Simulation summary

Ba5Ti2N6 [P-1] by r2SCAN meta-GGA -> formation energy -1.24 eV atom⁻¹
ThP2S6 [P4_2/m, tetragonal] by r2SCAN meta-GGA -> formation energy -1.00 eV atom⁻¹
YPtAs [P63/mmc], (10-13) surface by r2SCAN meta-GGA -> surface energy 1.23 J/m²
Rb2KYF6 [P2_1/c, monoclinic] by an estimate of Ce³⁺'s light (r2SCAN+U ΔSCF and a learned potential's force constants) -> Ce(III) luminescence Stokes shift (est.) 0.40 eV, estimated FWHM of each of the two Ce³⁺ emission bands at 300 K 251 meV
Sr2Mg2P3 [C2/m, monoclinic] by HSE06 hybrid DFT -> calculated direct gap E_g^dir 1.21 eV, calculated E_gap with SO coupling 1.10 eV
tetradymite (Bi2Te2S) [R-3m] by HSE06 hybrid DFT -> calculated bandgap 0.78 eV [experiment: band gap 0.22 eV (polycrystal, from the Seebeck coefficient against temperature)]
ordered Zr0.75Ti0.25Mn2 [P3m1, trigonal] by r2SCAN meta-GGA -> maximum local moment m_max 3.35 μB, magnetization 0.00 T, absolute spin polarisation at the Fermi level 0.00 %
Fe3Rh3Si2 [Pmmm, orthorhombic] by r2SCAN meta-GGA -> mean E_vac for a set of vacancies 0.64 eV
1T-titanium(IV) telluride by r2SCAN meta-GGA -> volume per atom 28.8 Å³ per atom [experiment: volume 26.76 Å³/atom (diffraction)]
K2P3 [Fmmm, orthorhombic], (1 1 1) face by r2SCAN+rVV10 -> electron affinity (semilocal DFT) 1.88 eV, depth of the valence band maximum below the vacuum level in semilocal DFT 2.74 eV
Sb3Se2 [C2/m] by r2SCAN+D4 -> calculated bandgap 0.19 eV
Al3BC [P6_3/mmc, hexagonal] by HSE06 hybrid DFT -> volume per atom 12.1 Å³ per atom